Calculated properties

Compound  Symmetry  Case  Method  Remark  Result  experiment
Ba3Ga2  C2/c  (110) surface, 12.3 Å film  r2SCAN meta-GGA  -  average nearest-neighbour interatomic distance 3.070 Å; extent of the slab's atomic coordinates along the surface normal 10.66 Å; shortest interatomic distance d_min 2.489 Å  -
SnGe3Si  Cm  neutral silicon vacancy (site 2 of 2), periodic cell with 30 atoms  AM05  -  DOS within ~0.4 eV of EF 0.232 states/eV per atom  -
Co2AgCu  R-3m  (11-20) surface, 3.9 Å film  r2SCAN meta-GGA  -  surface energy σ 1.67 J/m^2  -
Fe3Ge  Fm-3m  Pt substituting for Fe (next to 8 Fe), 4.17% Pt  r2SCAN meta-GGA  -  DOS within ~0.4 eV of EF 0.832 states/eV per atom; spin polarization near EF -55.48 %; total magnetization of the cell 55.43 μB; maximum local spin moment 2.682 μB  -
Sc4AsS4  I4/m  germanium on the arsenic site, 1 in every 4 substituted  HSE06 hybrid DFT  -  DOS within ~0.4 eV of EF 0.231 states/eV per atom  -
orthorhombic-II hafnium oxide  -  ruthenium on the hafnium site, 1 in every 8 substituted  HSE06 hybrid DFT  doubtful: differences from other cells or methods may come from unequal k-meshes, smearings or other settings  maximum local spin moment 1.320 μB  -
La3AlO  Pm-3m  neutral Al vacancy, 40-atom cell, from the pure elements  DFT (PBEsol)  -  formation energy 2.66 eV  -
Ti2Cu3Si  P63/mmc  (10-10) surface, 8.4 Å film  DFT (PBEsol)  -  average nearest-neighbour interatomic distance 2.482 Å; extent of the slab's atomic coordinates along the surface normal 7.040 Å; shortest interatomic distance d_min 2.334 Å  -
Mo2As3  P21/m  (001)-oriented surface, 8.6 Å slab  TM  -  work function φ 4.79 eV  -
Mn3Co8Si5  Pm-3m  neutral cobalt vacancy, periodic cell with 32 atoms  r2SCAN+rVV10  -  DOS within ~0.4 eV of EF 0.312 states/eV per atom; spin polarization near EF 53.74 %; total magnetization of the cell 31.08 μB; maximum local spin moment 3.330 μB  -
Zr2NbAg  -  (110) slab, thickness t ≈ 7 Å  HSE12s  -  DOS within ~0.2 eV of EF 1.179 states/eV per atom  -
HfTiSi  Pnma  (010)-oriented surface, 5.5 Å slab  r2SCAN+SOC  -  work function φ 3.55 eV  -
AuSn  Pnma  (100) surface, 4.3 Å film  r2SCAN+rVV10  -  DOS within ~0.2 eV of EF 0.514 states/eV per atom  -
Ca2LaIr  Pnma  (001) surface, 9.8 Å film  SevenNet-0 (machine-learned potential)  -  surface energy σ 0.48 J/m^2  -
ScNi2Pt3  Cmmm  -  SCAN  -  calculated bandgap 0.00 eV  -
V2WMoTe8  P3m1  niobium on the molybdenum site, 1 in every 4 substituted  r2SCAN meta-GGA  doubtful: the moment doesn't fit the electron count, so bands are partly filled on this k-mesh  total magnetization of the cell 7.667 μB; maximum local spin moment 1.258 μB  -
Ca4AlSn3  I4/mcm  -  DFT (PBEsol)  without LO-TO splitting  maximum zone-center phonon frequency (no LO-TO splitting) 256 1/cm  -
ZrNi2Si2  I4/mmm  titanium on the zirconium site, 1 in every 5 substituted  AM05  -  DOS within ~0.4 eV of EF 0.634 states/eV per atom  -
Sc2GaAl3N6  P3m1  neutral scandium vacancy (site 1 of 2), 48-site supercell, all Δμ = 0 relative to the elemental phases  r2SCAN-L  doubtful: it includes the strain energy of another functional's geometry  formation energy 8.47 eV  -
Sc3GaAl2N6  Pm  neutral scandium vacancy (site 1 of 3), periodic cell with 24 atoms  DFT-LDA  doubtful: the moment doesn't fit the electron count, so bands are partly filled on this k-mesh  total magnetization of the cell 1.396 μB; maximum local spin moment 0.375 μB  -
Ir2ZnAl  -  (110) film, about 13 Å thick, with Cu for the outermost Ir  r2SCAN meta-GGA  -  work function φ 4.75 eV  -
InSb5Se4Te5  -  isolated sheet  r2SCAN meta-GGA  -  calculated largest eigenvalue gap in the neighborhood of the Fermi level 0.751 eV; calculated ε(lowest unoccupied) − ε(highest occupied) 0.751 eV  -
α-cristobalite GeO2  P41212  Co substituting for Ge, 1 in 8  HSE06 hybrid DFT  -  calculated largest eigenvalue gap in the neighborhood of the Fermi level 3.055 eV; calculated ε(lowest unoccupied) − ε(highest occupied) 3.055 eV; total magnetization of the cell 5 μB; maximum local spin moment 3.271 μB  undoped GeO2 (rutile, P42/mnm): band gap 4.68 eV (10 K, optical absorption)
Pd3Zn2O8  C2/m  neutral zinc-on-palladium antisite (site 1 of 2), periodic cell with 26 atoms  r2SCAN+rVV10  -  total magnetization of the cell 1.97 μB; maximum local spin moment 0.197 μB  -